Calculated properties

- Ba2CoPtN (space group P4/mmm), P = 4 GPa: PBEsol net magnetic moment 0.00 μB/atom
- ScNi5 (space group P6/mmm), [1-100]–[11-20] shear strain: +6.75%: LDA net magnetic moment 0.24 μB/atom
- Co5Ge3 (space group Cmmm): v2-sregTM net magnetic moment 0.14 μB/atom
- inverse Heusler Mn2CoAl: TASK net magnetic moment 2.00 μB/atom; vs lab value: saturation moment per atom 0.4875 μB (polycrystal, 5 K, SQUID)
- MoFeIr2 (space group Pmmm): PBEsol (remark: not the ground state) net magnetic moment 0.58 μB/atom
- CuB2GeO6 (space group R-3), at the lattice parameters of CdB2GeO6: HSE06 net magnetic moment 0.10 μB/atom
- MgFeSn2O6 (space group R3): HSE06 net magnetic moment 0.40 μB/atom
- ZrNi7 (space group P-6m2): PBEsol net magnetic moment 0.14 μB/atom
- Co3Pt2Cu (space group C2/m): optPBE-vdW net magnetic moment 0.95 μB/atom
- UCuGe (space group P-6m2): PBEsol+SOC net magnetic moment 0.68 μB/atom
- CuCl2 (space group P21/c): rVV10 net magnetic moment 0.33 μB/atom
- HfMnRhFe (space group P-42m): PBEsol net magnetic moment 1.05 μB/atom